First-principles data

Crystal & Symmetry & Case & lab value & Method & Remark & Result \\
\hline
Sr2ZrSnO6 & Pmna & - & - & optB86b-vdW & doubtful: it includes the strain energy of another functional's geometry & ΔE$_f$ -3.04 eV atom⁻¹ \\
BaTiS$_3$ & R3m, No. 160 & - & - & PBE & - & reciprocal of the direction-averaged inverse hole effective mass 0.529 m_e; Voigt–Reuss–Hill shear modulus 23.21 GPa; Young's modulus (Voigt–Reuss–Hill average) 61.01 GPa; relative total energy (Amm2 phase taken as zero) -1.07 meV/atom; polycrystalline Poisson's ratio ν (Hill average) 0.314 \\
Y2Sc5GaN8 & C222 & - & - & r2SCAN & - & reciprocal of the direction-averaged inverse hole effective mass 0.371 m_e \\
Li$_2$TiO$_3$ & C2/m, No. 12 & C2/m-ordered, unlike-pair fraction 50% & Li2TiO3 (C2/c): volume = 8.86 Å³/atom (diffraction) & rigid-ion Morse (force field) & - & V/N 9.1 Å3/atom \\